Computed values

Experimentally, ZnAs2 (P21/c) has a volume of 23.29 Å³/atom (diffraction). We ran r2SCAN on ZnAs2 [Pna21] and found that its volume is 23.3 Å³ per atom.
When Mn2Fe4GeGa [No. 38] is calculated with SevenNet-0 (machine-learned potential), the volume is 12.0 Å³ per atom.
When CaPd2GeP [No. 42] is calculated with BEEF-vdW, the volume is 18.4 Å³ per atom.
When Pt2Ni3 [No. 139] is calculated with PBEsol, the volume is 12.4 Å³ per atom.
When BaRa3F8 [No. 221] is calculated with PBEsol, the volume is 20.7 Å³ per atom.
When Sc5BiTe4 [No. 71] is calculated with r2SCAN, the volume is 25.8 Å³ per atom.
We ran SevenNet-0 (machine-learned potential) on Ba3LaRuZnO8 [No. 38] and found that its volume is 15.8 Å³ per atom.
We ran PBEsol on Cs2SiF2Br2Cl2 [Fmmm] and found that its volume is 29.2 Å³ per atom.
We ran r2SCAN on CaRuNiSi2 [I-4m2] and found that its volume is 15.9 Å³ per atom.
When CsRbTlSb [No. 44] is calculated with r2SCAN, the volume is 43.8 Å³ per atom.
We ran PET-OMat-S (machine-learned potential) on Hf3TiMo8 [P-4m2] and found that its volume is 17.8 Å³ per atom.
We ran PBEsol on CoPtNi3Al3 [No. 38] and found that its volume is 11.9 Å³ per atom.
We ran MACE-MPA-0 (machine-learned potential) on V3Cr3W2 [R-3m] and found that its volume is 13.6 Å³ per atom.
We ran PBEsol on La6CSb2 [No. 225] and found that its volume is 27.5 Å³ per atom.
When KRbAg2O4 [No. 38] is calculated with optPBE-vdW, the volume is 20.5 Å³ per atom.
We ran r2SCAN on V7Ru5 [No. 65] and found that its volume is 13.2 Å³ per atom.
When Y3Sc2AlN6 [C2/m] is calculated with PET-OMat-S (machine-learned potential), the volume is 12.7 Å³ per atom.
When Cr2Al3 [No. 213] is calculated with PET-OMat-S (machine-learned potential), the volume is 13.8 Å³ per atom.
When Ta4NbFe [No. 12] is calculated with HSE06, the volume is 17.1 Å³ per atom.
When RbIBr2 [No. 12] is calculated with HSE06, the volume is 39.9 Å³ per atom.
When Ba3Zn11 [No. 71] is calculated with HSE06, the volume is 22.7 Å³ per atom.
We ran MACE-MPA-0 (machine-learned potential) on Mg4Co3RhSi2 [No. 38] and found that its volume is 14.8 Å³ per atom.
When Ti4CoNi [Cmmm] is calculated with HSE06 (remark: doubtful: a missing or small moment may come from starting with too little spin, or none), the volume is 14.2 Å³ per atom.
We ran r2SCAN on Ta5W4 [No. 139] and found that its volume is 17.0 Å³ per atom.